ZrNi2Zn3 [P6/mmm], neutral Zr vacancy, 36-atom cell / DFT (r2SCAN) / mean density of states in a window of roughly ±0.4 eV centred on EF: 0.602 states/eV per atom
Ni2AuSn [I4/mmm], In substituting for Sn, 1 in 8 / hybrid DFT (HSE06) (remark: doubtful) / mean density of states in a window of roughly ±0.4 eV centred on EF: 0.342 states/eV per atom
Se8 Ta1 Zr3, 2D sheet / HSE03 / mean density of states in a window of roughly ±0.4 eV centred on EF: 0.259 states/eV per atom
Bi1 Pd9 Sn2 [P4/mmm], Zn replacing Sn (Zn_Sn), 1 out of 4 / AM05 (remark: doubtful: the average over energy may be far from the value at the Fermi level itself, and can even change the other way) / mean density of states in a window of roughly ±0.4 eV centred on EF: 0.473 states/eV per atom
Mg7Al [I4/mmm], neutral Mg interstitial, 40-atom cell / OFR2 / mean density of states in a window of roughly ±0.4 eV centred on EF: 0.415 states/eV per atom
Ag1 Zn2 Zr1 [Fm3̄m] / hybrid DFT (HSE06) / mean density of states in a window of roughly ±0.4 eV centred on EF: 0.356 states/eV per atom
Ti5Cu3 [P4/mmm], neutral Ti vacancy (site 3 of 3), 32-atom cell / DFT (PBEsol) / mean density of states in a window of roughly ±0.4 eV centred on EF: 1.079 states/eV per atom
Al1 Au3 Pd4 [I4/mmm], neutral Pd vacancy (V_Pd), supercell of 32 atoms / r²SCAN+SOC / mean density of states in a window of roughly ±0.4 eV centred on EF: 0.304 states/eV per atom
Ga1 Mg1 Pt2 [P6₃/mmc], neutral Ga vacancy (V_Ga), supercell of 32 atoms / OFR2 / mean density of states in a window of roughly ±0.4 eV centred on EF: 0.397 states/eV per atom
Ba1 Ir1 [P6₃/mmc] / MS0 / mean density of states in a window of roughly ±0.4 eV centred on EF: 1.139 states/eV per atom
TaRh [P4/nmm], neutral Ta vacancy, 32-atom cell / DFT (r2SCAN) / mean density of states in a window of roughly ±0.4 eV centred on EF: 0.808 states/eV per atom
C3 Se2 Y6 [C2/m], neutral C vacancy (V_C) (site 2 of 2), supercell of 33 atoms / DFT (LDA) / mean density of states in a window of roughly ±0.4 eV centred on EF: 0.474 states/eV per atom
Pt2AuZn6 [C2/m], Ga substituting for Zn (next to 3 Au, 4 Pt and 5 Zn), 1 in 24 / DFT (r2SCAN) / mean density of states in a window of roughly ±0.4 eV centred on EF: 0.253 states/eV per atom
Ag1 Cu3 V6 [Amm2] / SOGGA / mean density of states in a window of roughly ±0.4 eV centred on EF: 0.811 states/eV per atom
La1 Rh1 Sr2 [Cm] / DFT (PBEsol) (remark: doubtful: it relaxed to a cell whose proportions differ from the given one's by over 8%) / mean density of states in a window of roughly ±0.4 eV centred on EF: 0.834 states/eV per atom
V3W5 [P4/mmm] / optB88-vdW / mean density of states in a window of roughly ±0.4 eV centred on EF: 0.593 states/eV per atom
Hg1 Ir2 O6 [P3̄1m] / DFT (PBEsol) / mean density of states in a window of roughly ±0.4 eV centred on EF: 0.709 states/eV per atom / largest local spin magnetic moment μ_spin: 0.002 μB / spin polarization around the Fermi energy: 0.03 %
Mo3 Te8 Ti1 [P6̄m2], neutral Te vacancy (V_Te) (site 1 of 4), supercell of 36 atoms / DFT (LDA) / mean density of states in a window of roughly ±0.4 eV centred on EF: 0.409 states/eV per atom
P2 Pt2 Sr1 Y1 [P3̄m1] / DFT (r2SCAN) / mean density of states in a window of roughly ±0.4 eV centred on EF: 0.288 states/eV per atom
In1 Pd2 Rh1 Sn2 Y3 [Cm], neutral interstitial Pd (Pdᵢ), supercell of 27 atoms / DFT (LDA) / mean density of states in a window of roughly ±0.4 eV centred on EF: 0.498 states/eV per atom
Ga1 Ir1 O4 [I4₁md], neutral Ir vacancy (V_Ir), supercell of 24 atoms / r²SCAN+D3(BJ) / mean density of states in a window of roughly ±0.4 eV centred on EF: 0.518 states/eV per atom
Al1 Mo1 N1 Ti1 [P3̄m1], O replacing N (O_N) (next to 6 Mo), 1 out of 8 / r²SCAN+SOC / mean density of states in a window of roughly ±0.4 eV centred on EF: 0.502 states/eV per atom
CaCu5-type YCo₅ / DFT (LDA) / mean density of states in a window of roughly ±0.4 eV centred on EF: 1.567 states/eV per atom / spin polarization around the Fermi energy: -57.04 % / largest local spin magnetic moment μ_spin: 1.373 μB; vs experiment: ordered moment 1.72 μB (for Co, polarized neutron diffraction)
Al2 C2 Ta3 Zr1 [P3m1], neutral interstitial Al (Alᵢ), supercell of 32 atoms / DFT (r2SCAN) / mean density of states in a window of roughly ±0.4 eV centred on EF: 0.285 states/eV per atom
AgCu2I4 [C2] / AM05 / mean density of states in a window of roughly ±0.4 eV centred on EF: 0.779 states/eV per atom
Mn1 O2 [Pnnm], neutral F at an interstitial site (Fᵢ), supercell of 24 atoms / DFT (r2SCAN) / mean density of states in a window of roughly ±0.4 eV centred on EF: 0.070 states/eV per atom / spin polarization around the Fermi energy: 26.82 % / total spin magnetic moment of the cell: 1.001 μB / largest local spin magnetic moment μ_spin: 2.724 μB
C1 Mn2 Sc2 Si2 [I4/mmm], neutral C vacancy (V_C), supercell of 35 atoms / DFT (r2SCAN) (remark: doubtful) / mean density of states in a window of roughly ±0.4 eV centred on EF: 0.644 states/eV per atom / spin polarization around the Fermi energy: 3.69 % / total spin magnetic moment of the cell: 4.969 μB / largest local spin magnetic moment μ_spin: 2.458 μB
ε-Fe2N-type W₂C, Sb replacing W (Sb_W), 1 out of 18 / optB88-vdW / mean density of states in a window of roughly ±0.4 eV centred on EF: 0.521 states/eV per atom
Au2 Pd9 Pt1 [P4/mmm] / AM05 / mean density of states in a window of roughly ±0.4 eV centred on EF: 1.541 states/eV per atom
Hg1 Se6 Sn5 [C2/m] / hybrid DFT (HSE06) / mean density of states in a window of roughly ±0.4 eV centred on EF: 0.175 states/eV per atom
Pt1 Sc6 Te2 [P31m], neutral Pt on the Sc site (Pt_Sc) (11-fold site), supercell of 27 atoms / DFT (PBEsol) / mean density of states in a window of roughly ±0.4 eV centred on EF: 0.986 states/eV per atom
Rh1 Sn2 [I4/mcm], Cd replacing Sn (Cd_Sn), 1 out of 16 / N12 / mean density of states in a window of roughly ±0.4 eV centred on EF: 0.440 states/eV per atom